First-principles data

DFT-r2SCAN gives ordered ZnSe$_{0.5}$Te$_{0.5}$ (Cm) an average volume per atom of 26 Å3/atom.
DFT-HSE06 gives InAg$_2$ScO$_4$ (P$\bar{3}$m1) an average volume per atom of 14 Å3/atom.
DFT-r2SCAN predicts that LiAlSe2 (I-42d) has an average volume per atom of 23 Å3/atom.
DFT-PBEsol predicts that PtFe$_4$ (I4/m) has an average volume per atom of 12 Å3/atom.
rev-vdW-DF2 gives AlInSi2S6 (P312) an average volume per atom of 21 Å3/atom.
MACE-MPA-0 (machine-learned potential) predicts that CsLi3Ta3NbS12 (R-3) has an average volume per atom of 21 Å3/atom.
DFT-r2SCAN gives Mg3PdGa (Pmmn) an average volume per atom of 19 Å3/atom.
DFT-r2SCAN gives Sn$_2$Al$_3$RuSc$_3$ (P$\bar{6}$2m) an average volume per atom of 20 Å3/atom.
rVV10 gives TlCaI$_3$ (P2$_1$/m) an average volume per atom of 41 Å3/atom.
PET-OMat-S (machine-learned potential) gives LiNaRb$_2$Te$_2$ (P$\bar{4}$m2) an average volume per atom of 36 Å3/atom.
DFT-PBEsol predicts that Ni$_3$Co (R$\bar{3}$m) has an average volume per atom of 10 Å3/atom.
PET-MAD-S 1.6 (machine-learned potential) predicts that SnAgSc (P6$_3$mc) has an average volume per atom of 21 Å3/atom. Measurements on SnAgSc (P-62m) find a volume of 20.94 Å³/atom (293 K, diffraction).